DFT-PBE gives VMoN₂ [P6̄m2] a density of 7.721 g/cm³, a mean distance to the nearest neighbour of 2.111 Å, a lattice constant a of 2.819 Å, a lattice constant c of 5.465 Å and a mean distance from the V site to its 6 nearest neighbours of 2.096 Å.
DFT-PBEsol gives HfMoP [P6̄2m] a density of 11.05 g/cm³, a mean distance to the nearest neighbour of 2.551 Å, a lattice constant a of 6.858 Å, a lattice constant c of 3.381 Å and a mean distance from the Hf site to its 11 nearest neighbours of 2.830 Å.
DFT-PBE predicts that K2TaNbS6 [Fm-3m] has a density of 3.918 g/cm³, a mean distance to the nearest neighbour of 2.633 Å, a lattice constant a of 9.736 Å and a shortest distance from Nb to another atom of 2.438 Å.
DFT-PBEsol gives NaCl-type rubidium hydride (biaxially strained by -1% in the (001) plane) a density of 2.835 g/cm³, a mean distance to the nearest neighbour of 2.924 Å, a shortest distance from Rb to its first shell of neighbours of 2.924 Å, a longest distance from Rb to its first shell of neighbours of 2.962 Å and a strain normal to the (001) plane of 0.312 %. In experiments on unstrained RbH (rock salt, Fm-3m), the density is 2.6 g/cm³ (direct determination).
DFT-r2SCAN gives SrZnAl₂As [P3m1] a density of 4.045 g/cm³, a mean distance to the nearest neighbour of 2.656 Å, a lattice constant a of 4.131 Å, a lattice constant c of 7.830 Å and a mean distance from the Zn site to its 4 nearest neighbours of 2.499 Å.
DFT-PBE predicts that YCd₄BiO₄ [P4/mmm] has a density of 7.087 g/cm³, a mean distance to the nearest neighbour of 2.347 Å, a lattice constant a of 4.758 Å, a lattice constant c of 8.398 Å and a mean distance from the Bi site to its 8 nearest neighbours of 3.050 Å.
rev-vdW-DF2 gives CuSnS₂ [P4mm] a density of 5.062 g/cm³, a mean distance to the nearest neighbour of 2.445 Å, a lattice constant a of 4.653 Å and a mean distance from the Cu site to its 4 nearest neighbours of 2.331 Å.
DFT-PBEsol gives PdPt2 [P-3m1] a density of 18.54 g/cm³, a mean distance to the nearest neighbour of 2.748 Å, a lattice constant a of 2.753 Å, a lattice constant c of 6.773 Å and a mean distance from the Pt site to its 12 nearest neighbours of 2.761 Å.
PBE+D3(BJ) gives WSeTe [P3m1] a density of 9.832 g/cm³, a mean distance to the nearest neighbour of 2.618 Å, a lattice constant a of 3.387 Å, a lattice constant c of 26.55 Å and a mean distance from the W site to its 6 nearest neighbours of 2.632 Å.
DFT-PBE gives B2 AlCo a density of 6.152 g/cm³, a mean distance to the nearest neighbour of 2.470 Å, a lattice constant a of 2.852 Å and a mean distance from the Al site to its 8 nearest neighbours of 2.470 Å. As measured, it has a density of 6.07 g/cm³ (pycnometric) and a = 2.86 Å (CsCl type).
DFT-PBEsol gives SnSrHf₂O₆ [P4/mmm] a density of 7.986 g/cm³, a mean distance to the nearest neighbour of 2.214 Å, a lattice constant a of 5.786 Å, a lattice constant c of 4.095 Å and a mean distance from the Sn site to its 12 nearest neighbours of 2.907 Å.
DFT-PBEsol predicts that CuGaSTe [Pmm2] has a density of 5.414 g/cm³ and a mean distance to the nearest neighbour of 2.373 Å.
DFT-PBE gives YGa₃N₄ [Pm3̄m] a density of 6.412 g/cm³, a mean distance to the nearest neighbour of 2.255 Å, a lattice constant a of 4.510 Å and a mean distance from the Ga site to its 6 nearest neighbours of 2.255 Å.
DFT-PBEsol gives InAlGa₂As₂Bi₂ [Pm] a density of 6.213 g/cm³, a mean distance to the nearest neighbour of 2.556 Å, a lattice constant a of 7.054 Å, a lattice constant b of 4.311 Å, a lattice constant c of 7.461 Å and a β of the conventional cell of 90.13 °.
DFT-PBEsol predicts that Ge5Sn [I-4m2] has a density of 5.381 g/cm³, a mean distance to the nearest neighbour of 2.505 Å, a lattice constant a of 4.119 Å, a lattice constant c of 17.53 Å and a mean distance from the Sn site to its 4 nearest neighbours of 2.606 Å.
DFT-PBEsol gives Cs₂ZrF₆ (cesium hexafluorozirconate) [P3̄m1] a density of 4.500 g/cm³, a lattice constant a of 6.345 Å and a lattice constant c of 4.984 Å. Experimentally, it has a = 6.41, c = 5.01 Å (diffraction).